Formula	Space group	Method	n(ω→0) from DMFT	measured
Fe2P2O7	P-1	PBEsol+DMFT at 600 K with no U on the anions, paramagnetic, at long wavelengths	1.746	-
Mn3(BO3)2	Pnnm, orthorhombic	PBEsol+DMFT at 600 K with no U on the anions, paramagnetic, at long wavelengths	1.794	refractive index 1.821 (at 589 nm, greatest principal value)